Task: estimate the PBEsol result for Cd$_{5}$S$_{4}$Te (I$\bar{4}$m2).
Answer: volume 26.4 Å³/atom

Q: What does r²SCAN give for GaHgCdCuSe$_{4}$ (C2)?
A: The volume is 25.4 Å³/atom.

Q: What does PET-OMat-S+D3(BJ) (machine-learned potential) give for ScClI$_{2}$ (C2/m)?
A: The volume is 34.8 Å³/atom.

Task: estimate the PET-OMat-S+D3(BJ) (machine-learned potential) result for Cs4Na2Li2TeSe3 (Fmm2).
Answer: volume 32.2 Å³/atom

Task: estimate the PBEsol result for TiZr$_{3}$Hf$_{4}$O$_{4}$ (Cm).
Answer: volume 14.9 Å³/atom

Task: estimate the PET-MAD-S 1.6 (machine-learned potential) result for Bi$_{2}$ScAg$_{2}$Li (C2/m).
Answer: volume 22.4 Å³/atom

Q: What does rev-vdW-DF2 give for monoclinic Pd₂TeSeI₄ (Pm)?
A: The volume is 29.5 Å³/atom.

Q: What does HSE06 give for Sn$_{2}$Pb$_{3}$S$_{4}$Se (I4mm)?
A: The volume is 26.7 Å³/atom.

Task: estimate the r²SCAN result for Ga$_{2}$Zn$_{2}$Cu$_{7}$ (Imm2).
Answer: volume 12.8 Å³/atom

Task: estimate the PBEsol result for hexagonal DyY₃Ni₂Ge₆ (dysprosium yttrium nickel germanide) (P6/mmm).
Answer: volume 19.1 Å³/atom

Q: What does PET-MAD-S 1.6 (machine-learned potential) give for Au$_{3}$AgCa$_{2}$Ge$_{2}$S$_{4}$Se$_{4}$ (P2)?
A: The volume is 25.1 Å³/atom.

Task: estimate the MACE-MPA-0 (machine-learned potential) result for GaSrN (P4/nmm).
Answer: volume 19.3 Å³/atom

Task: estimate the r²SCAN result for Zn$_{7}$Ti$_{2}$Sc$_{4}$ (R3m) (remark: doubtful).
Answer: volume 17.2 Å³/atom

Q: What does PET-MAD-S 1.6 (machine-learned potential) give for ZnTl$_{2}$F$_{4}$ (I4/mmm)?
A: The volume is 16.7 Å³/atom.

Task: estimate the PET-MAD-S 1.6+D3(BJ) (machine-learned potential) result for Cd$_{3}$HgS$_{4}$ (Amm2).
Answer: volume 25.2 Å³/atom

Task: estimate the r²SCAN result for Cu2ZnO3 (Pmmn).
Answer: volume 10.2 Å³/atom

When PtS2 (P-3m1) is measured, the volume is 18.26 Å³/atom (diffraction).
Task: estimate the rev-vdW-DF2 result for PtS2 (C2/m).
Answer: volume 19.0 Å³/atom

Task: estimate the PBEsol result for La2Zr3Zn2 (R3m).
Answer: volume 23.6 Å³/atom

Q: What does PBEsol give for Hf$_{3}$In$_{4}$O$_{12}$ (P1)?
A: The volume is 12.2 Å³/atom.

Task: estimate the LDA result for Cs4Na2Li2Te3Se (Fmm2).
Answer: volume 33.3 Å³/atom

Q: What does PET-OMat-S (machine-learned potential) give for Sn$_{2}$InMg$_{7}$ (I4/mmm)?
A: The volume is 24.9 Å³/atom.

Task: estimate the PBEsol result for SrPd2In (R-3m).
Answer: volume 23.2 Å³/atom

Q: What does PBEsol give for RuTa$_{2}$N$_{3}$ (P$\bar{6}$2m)?
A: The volume is 10.9 Å³/atom.

Q: What does EAM (force field) give for PdCuTa$_{3}$ (Fmm2)?
A: The volume is 16.6 Å³/atom.